Calculated properties

When wurtzite CdSe (P63mc) is calculated with Stillinger-Weber (force field), the volume is 28 Å³/atom. In experiments on CdSe (P63mc), the volume is 28.05 Å³/atom (diffraction). When Sr₂HfRuO₆ (#123) ((110) plane strained biaxially by +3%) is calculated with PBE, the volume is 14 Å³/atom. We ran MACE-MPA-0 (machine-learned potential) on PbAl$_{2}$TiO$_{6}$ (I$\bar{4}$2m) (at 15 gigapascals) and found that its volume is 10 Å³/atom. When Cd$_{3}$Pb$_{2}$Se$_{4}$Te (Cm) is calculated with PBE, the volume is 35 Å³/atom. When Pd$_{2}$CoNiGe$_{2}$ (P$\bar{6}$m2) is calculated with MACE-MPA-0 (machine-learned potential), the volume is 13 Å³/atom. When titanium dioxide (TiO$_{2}$) (P4$_{2}$/nmc) (at 8 gigapascals) is calculated with LAK, the volume is 10 Å³/atom. Experiment gives TiO2 (P42/mnm) at ambient pressure a volume of 10.39 Å³/atom (300 K, diffraction). When Li$_{2}$MgSi$_{2}$O$_{6}$ (R$\bar{3}$) (at 6 gigapascals) is calculated with PET-OMAD-S (machine-learned potential), the volume is 8 Å³/atom. We ran PBE on Ti4Co5Pt (P4/mmm) (+2% biaxial strain in the (001) plane) and found that its volume is 13 Å³/atom. We ran MACE-MPA-0 (machine-learned potential) on SiGeO4 (I-4m2) and found that its volume is 10 Å³/atom. When In$_{3}$GaN$_{4}$ (Cm) (Cm atomic arrangement with 46% mixed pairs) is calculated with r²SCAN, the volume is 14 Å³/atom. When cobalt monohydride (CoH) (Fm$\bar{3}$m) is calculated with r²SCAN, the volume is 6 Å³/atom. We ran SevenNet-0 (machine-learned potential) on titanium orthosilicate (TiSiO$_{4}$) (P2) and found that its volume is 17 Å³/atom. When TiSnTe$_{4}$ (P2/m) (+2% uniaxial strain parallel to [010]) is calculated with r2SCAN+D3(BJ)-ATM, the volume is 31 Å³/atom. We ran PBEsol on PdNiSi$_{2}$ (Pmm2) (-0.75% uniaxial strain parallel to [001]) and found that its volume is 13 Å³/atom. We ran PBEsol on B5P3As2 (R3m) (+3% biaxial strain in the (0001) plane) and found that its volume is 13 Å³/atom. When CuBiTe$_{2}$ (R$\bar{3}$m) (at 1.5 gigapascals) is calculated with r²SCAN, the volume is 26 Å³/atom.